CoIn3 (P42/mnm): theory against experiment

### Lattice constant c
| source | value | notes |
|---|---|---|
| experiment | 7.092 Å | diffraction |
| GGA-PBEsol | 6.999 Å | calculated |
| LDA | 6.923 Å | calculated |
| GGA-PBE | 7.139 Å | calculated |
| r²SCAN | 7.083 Å | calculated |

### Volume
| source | value | notes |
|---|---|---|
| experiment | 20.68 Å³/atom | diffraction |
| experiment | 20.70 Å³/atom | diffraction |
| PET-OMat-S (machine-learned potential) | 21.18 Å³/atom | calculated |
| LDA | 19.43 Å³/atom | calculated |
| SevenNet-l3i5 (machine-learned potential) | 21.3 Å³/atom | calculated |
| SevenNet-0 (machine-learned potential) | 21.37 Å³/atom | calculated |
| GGA-PBE | 21.08 Å³/atom | calculated |
| PET-MAD-S 1.6 (machine-learned potential) | 20.42 Å³/atom | calculated |
| GGA-PBEsol | 20.06 Å³/atom | calculated |
| r²SCAN | 20.49 Å³/atom | calculated |
| revTPSS | 19.84 Å³/atom | calculated |
| PET-OMAD-S (machine-learned potential) | 20.07 Å³/atom | calculated |
| r²SCAN+rVV10 | 20.17 Å³/atom | calculated |

### Lattice constant a
| source | value | notes |
|---|---|---|
| experiment | 6.829 Å | diffraction |
| GGA-PBE | 6.874 Å | calculated |
| r²SCAN | 6.811 Å | calculated |
| GGA-PBEsol | 6.759 Å | calculated |
| LDA | 6.702 Å | calculated |